First-principles data

Formula	Symmetry	Case	Method	Result	measured
potassium chloride	-	-	r2SCAN meta-GGA	εs 4.7	static permittivity = 4.8 (NaCl structure, 294 K, at 1 MHz)
indium phosphide	-	on the r2SCAN+rVV10 structure	r²SCAN+rVV10 with independent particles and G0W0's gap, where absorption reaches 1 per μm	theoretical optical band gap 1.49 eV	band gap = 1.35 eV (cubic (-43m))
foordite tin niobate	-	on the r2SCAN structure	evGW0	theoretical band gap Eg 3.29 eV	band gap = 2.3 eV
KDP-type ammonium dihydrogen arsenate	-	-	optB86b-vdW	cell length a 7.617 Å; length of lattice vector c 7.746 Å	a = 7.694, c = 7.718 Å (tetragonal, paraelectric)
gallium arsenide	-	-	DFT-LDA	atomic volume 22.0 Å3/atom	volume = 22.59 Å³/atom (diffraction)
cubic silicon hexaboride	-	-	r²SCANh	theoretical band gap Eg 0.51 eV	SiB6 (Pnnm): band gap = 0.5 eV (approximate)
beta-Mo2Bi2O9	-	-	HSEsol	cell length a 11.770 Å; unit-cell edge length b 10.734 Å; length of lattice vector c 16.680 Å; β 134.58 deg	-
Li2ZnSnSe4	Pc	-	r²SCANh	E_form -0.98 eV per atom	-